First-principles data

At the GGA-PBEsol level, tetragonal GaHf₂Sb₃ (P4̄m2, No. 115) shows a lattice parameter along the a axis of 3.878 angstrom and a lattice parameter c of 8.588 angstrom. In the lab, it shows a = 3.898, c = 8.627 Å (X-ray powder diffraction).

According to GGA-PBEsol, a (110) thin film of gallium phosphide (slab thickness of about 10 Å) has a lattice parameter along the a axis of 3.843 angstrom, a b of 5.435 angstrom, a ⟨dNN⟩ of 2.335 angstrom and a vertical distance between the top and bottom atoms of 8.105 angstrom.

At the rev-vdW-DF2 level, Al_Ge (site 5 of 5) in trigonal CGe₅Si₃Sn₃ (P3m1, No. 156) (20% Al doping) shows a lattice parameter along the a axis of 3.998 angstrom, a lattice parameter c of 20.17 angstrom and a per-atom volume change ΔV/V0 of 1.447 %.

According to GGA-PBEsol, TiSi (Cmmm) has a lattice parameter along the a axis of 3.631 angstrom, a b of 4.106 angstrom, a lattice parameter c of 3.786 angstrom, a crystal density of 4.470 g/cm^3, a ⟨dNN⟩ of 2.623 angstrom and a shortest interatomic distance of 2.623 angstrom. When TiSi (yeite, FeB type, Pnma) is measured, the density is 4.24 g/cm³ (single crystal, calculated from EBSD cell and empirical formula).

According to GGA-PBEsol, hexagonal diamond tin (P6₃/mmc, No. 194) has a lattice parameter along the a axis of 4.600 angstrom, a lattice parameter c of 7.555 angstrom, a crystal density of 5.695 g/cm^3, a ⟨dNN⟩ of 2.819 angstrom and a d_min (non-H atoms only) of 2.819 angstrom. Experimentally, Sn (white tin, I41/amd) has a density of 7.29 g/cm³ (288 K).

According to r²SCAN, Hg_In in rhombohedral silver indium telluride (R3̄m, No. 166) (1 out of 7) has a lattice parameter along the a axis of 4.255 angstrom, a lattice parameter c of 20.75 angstrom, a doped-site bond distance d_avg, averaged over the 6 nearest neighbours of 3.075 angstrom and a per-atom volume change ΔV/V0 of -0.359 %.

According to r²SCAN, triclinic AlAs₆In₅ (P1, No. 1) has a lattice parameter along the a axis of 4.266 angstrom, a b of 7.394 angstrom and a lattice parameter c of 11.28 angstrom.

At the GGA-PBEsol level, Cu2ZrP2 (P-3m1) shows a lattice parameter along the a axis of 3.772 angstrom, a lattice parameter c of 6.082 angstrom, a crystal density of 6.210 g/cm^3, a ⟨dNN⟩ of 2.349 angstrom and a shortest interatomic distance of 2.270 angstrom.